Computed values

When K2AlRhSeS3 (Cm) (1 + 1 superlattice) is calculated with HSE06, the density is 3.795 g/cm³, the mean distance to the nearest neighbour is 2.591 Å, the lattice constant a is 15.77 Å, the lattice constant b is 3.670 Å, the lattice constant c is 6.313 Å and the β of the conventional cell is 113.4 °. We ran r²SCAN-L on Cu2C2N2SeS (P3m1) (1 + 1 superlattice) and found that its volume is 18.4 Å³ per atom. When Ca₂CdZnS₄ (Pmm2) is calculated with HSE06, the computed band gap is 3.10 eV. When LaPd2SbP (P4/nmm) is calculated with HISS+SOC, the computed band gap is 0.00 eV. When La₂CoNi (P3̄m1) (1/1 superlattice) is calculated with MACE-MPA-0 (machine-learned potential), the volume is 22.8 Å³ per atom. When Mo is calculated with WC, the computed band gap is 0.00 eV. As measured, it has a band gap of 0 eV (a metal, no gap). We ran TM on RuRhCo (Pmm2) and found that its density of states within about 0.4 eV of the Fermi level is 1.275 states/eV per atom, its spin polarisation near the Fermi level is -16.08 % and its largest spin moment on one atom is 1.706 μB. When LaGaTe₂ (Pmn2₁) is calculated with MS-PBEl, the electron effective mass is 0.37 electron masses.